DFT results

Calculations on chalcostibite copper antimony disulphide (+1% strain along the [001] axis, no transverse cell relaxation) with r2SCAN+rVV10 yield a calculated VBM–CBM gap of 1.0 eV. When CuSbS2 (Pnma) is measured, the optical gap is 1.4 eV (taken as an indirect edge, at an unstated temperature, by diffuse reflectance, on a powder). With PBEsol, we obtain for Mg4Pt3AuGa2 (space group C2) (+2% biaxial strain parallel to (001)) a minimum optical phonon frequency ω_min at the Γ point (imaginary modes negative) of 49.30 cm⁻¹. Calculations on Ga2Al3As3Sb2 (space group Imm2) (+3% biaxial strain in the (001) plane) with DSH yield a calculated minimum direct band gap of 1.269 eV. Calculations on Mg3GeC2N6 (space group C2/m) with r2SCAN yield an average electron effective mass of 0.67 mₑ. With PBEsol, we obtain for MnCo4Ga3 (space group R-3m) a C13 of 114.1 GPa, a C33 of 377.2 GPa, a C44 of 69.96 GPa, a largest local magnetic moment (spin contribution) of 2.908 μ_B, a Poisson's ratio ν_H in the Hill approximation of 0.328 and a polycrystalline P-wave velocity of 5.814 km/s. Calculations on ordered Mg0.75Hg0.25Te (space group P-43m) (+3% strain along the [001] axis, no transverse cell relaxation) with r2SCAN+D3(BJ) yield an energy relative to the unstrained structure of 4.588 meV per atom and a σ (uniaxial, tension positive) of 1.482 GPa. With r2SCAN+SOC, we obtain for In2Al2N3As (space group Pm) a mean atomic volume of 15 Å³ per atom. Calculations on NiAuAg2 (space group R3m) with r2SCAN yield a net magnetic moment μ of 0.2 μB per atom. With PBEsol, we obtain for TiPd2Cu (space group I4/mmm) (on the lattice of HfPd2Cu) an electrical resistivity at 300 K of 15 μΩ cm. Calculations on CrSnO4 (space group P213) with r2SCAN yield a mean atomic volume of 14 Å³ per atom. Calculations on Mg2CdBN3 (space group P6_3/mmc) with PET-OMat-S (machine-learned potential) yield a minimum optical phonon frequency ω_min at the Γ point (imaginary modes negative) of 38.68 cm⁻¹. With PBEsol, we obtain for Ag4TeS7 (space group P1) (+3.6% biaxial strain in the (001) plane, other dimensions held) a minimum optical phonon frequency ω_min at the Γ point (imaginary modes negative) of 21.82 cm⁻¹. Calculations on Na2CdSTe (space group P3m1) (applied [1-100]–[0001] shear of +2.25%) with HSE06 yield a calculated minimum direct band gap of 2.171 eV, an energy relative to the unstrained structure of 0.545 meV per atom and a shearing stress (τ) of 0.294 GPa. With r2SCAN+rVV10, we obtain for CoRh3O8 (space group R-3m) a mean density of states in a window of roughly ±0.4 eV centred on E_F of 0.704 states/eV per atom, a spin polarization ratio near the Fermi energy of -26.49 % and a largest local magnetic moment (spin contribution) of 0.507 μ_B. Calculations on Zn5Ga2S8 (space group I-4m2) with PBEsol yield an average electron effective mass of 0.19 mₑ. With r2SCAN, we obtain for magnesium indium selenide (space group P-42m) a unit-cell edge length a of 5.817 Å, a cell length c of 5.940 Å, a ρ of 4.708 g/cm3 and a mean nearest-neighbor separation of 2.591 Å. Calculations on BaY2O2 (space group I4/mmm) with HISS yield a minimum optical phonon frequency ω_min at the Γ point (imaginary modes negative) of 36.08 cm⁻¹. Calculations on MgTiIrGa (space group F-43m) with PBEsol (remark: doubtful) yield an average high-frequency dielectric constant of 21.53 and a static refractive index n(0) averaged over directions of 4.640. With GW (G0W0@PBEsol), we obtain for ordered Al0.25In0.75O (space group Amm2) a calculated VBM–CBM gap of 2.4 eV. With PBEsol, we obtain for RaInO6I (space group P312) (remark: without LO-TO splitting) a top zone-centre optical mode of 669 cm⁻¹. With PBEsol, we obtain for TaRuBi (space group F-43m) a C44 of 52.37 GPa, a Poisson's ratio ν_H in the Hill approximation of 0.350, a polycrystalline P-wave velocity of 4.319 km/s, a shear sound speed (polycrystalline) of 2.073 km/s and an elastic Debye temperature θ_D of 254.7 K. Calculations on CaTiO3 (space group R-3) with PBEsol+DMFT yield a maximum dynamically screened moment of a d shell in the paramagnetic state of 0.029 μ_B and a highest instantaneous on-site magnetic moment of the d electrons of 1.164 μ_B. With r2SCAN, we obtain for MgZnCd2Te3Se (space group Cm) (remark: doubtful) an average high-frequency dielectric constant of 6.683 and a static refractive index n(0) averaged over directions of 2.585. Calculations on In2GaAl2P5 (space group I-4m2) with PBEsol (remark: doubtful) yield an average electron effective mass of 0.26 mₑ.